First-principles data

## TaWNb2P4 in Fmm2
PET-OMat-S (machine-learned potential) results
mean atomic volume: 16 A^3/atom

## Al3N2P in Imm2, -0.8% biaxial strain in the (001) plane
PET-OMat-S (machine-learned potential) results
mean atomic volume: 13 A^3/atom

## Hf4Al2CF in P-3m1
MS-PBEl results
mean atomic volume: 17 A^3/atom

## Ga3Al2AsSb4 in R3m
PET-MAD-S 1.6 (machine-learned potential) results
mean atomic volume: 28 A^3/atom

## TaCuGe in P63/mmc
PET-OMat-S (machine-learned potential) results
mean atomic volume: 15 A^3/atom

## VSb2 in I4/mcm
PET-OMat-S (machine-learned potential) results
mean atomic volume: 20 A^3/atom
experiment: volume = 20.18 Å³/atom (293 K, diffraction)

## Hf3TiIr4 in Imm2, (100) biaxial strain, ε = -0.5%
MACE-MPA-0 (machine-learned potential) results
mean atomic volume: 17 A^3/atom

## Nb3WS8 in R3m
rVV10 results
mean atomic volume: 20 A^3/atom

## In2Ga3AlSb6 in Pmm2
PBEsol results
mean atomic volume: 31 A^3/atom

## Ca2PSb2 in Immm
r²SCAN+SOC results
mean atomic volume: 26 A^3/atom

## Si5GeP6 in Cm
r²SCAN+D3(BJ) results
mean atomic volume: 20 A^3/atom

## InHgBi2Sb2 in Pm
PBEsol results
mean atomic volume: 29 A^3/atom

## CuAgGe4P6 in Cm
HSEsol results
mean atomic volume: 20 A^3/atom

## MgYScPt2 in I-4m2
TM results
mean atomic volume: 20 A^3/atom

## CsSnBr3 in R-3c
MS0 results
mean atomic volume: 39 A^3/atom

## Cs3Au2I in Immm, -1% uniaxial strain along [001]
PET-OMat-S (machine-learned potential) results
mean atomic volume: 55 A^3/atom

## La2NiSi in R3m
AM05 results
mean atomic volume: 22 A^3/atom

## MgCdZn2S4 in P-42m, -1% biaxial strain in the (001) plane
PBEsol+D3(BJ) results
mean atomic volume: 21 A^3/atom

## BeS in P-3m1
SevenNet-l3i5+D3(BJ) (machine-learned potential) results
mean atomic volume: 15 A^3/atom

## CaYIr2Rh2 in Imm2
HSE06 results
mean atomic volume: 18 A^3/atom

## Rh6ZnGaSn4 in P6/mmm
r²SCAN results
mean atomic volume: 19 A^3/atom

## ScAg2Zn in Fm-3m
TM results
mean atomic volume: 17 A^3/atom

## FeWB4 in Immm
PBEsol results
mean atomic volume: 8 A^3/atom

## CuZnAs in P63mc, +2.4% biaxial strain in the (11-20) plane
PBEsol results
mean atomic volume: 18 A^3/atom

## Rb2AuBr3Cl in Amm2
MACE-MPA-0 (machine-learned potential) results
mean atomic volume: 39 A^3/atom

## Pt3Rh in P63/mmc
PBEsol results
mean atomic volume: 15 A^3/atom

## chalcopyrite MgSiN2 in I-42d
PET-OMat-S (machine-learned potential) results
mean atomic volume: 11 A^3/atom

## Cu2TlAlSe4 in I-42m
PBEsol results
mean atomic volume: 23 A^3/atom

## WSTe in R3m, at 4.5 GPa
r²SCAN+D3(BJ) results
mean atomic volume: 20 A^3/atom

## Mg2Ni3In in R-3m
LDA results
mean atomic volume: 14 A^3/atom

## KAuSe in Cmcm
BEEF-vdW results
mean atomic volume: 33 A^3/atom
experiment: volume = 29.27 Å³/atom (diffraction)

## KGaSn in P63/mmc
r²SCAN results
mean atomic volume: 33 A^3/atom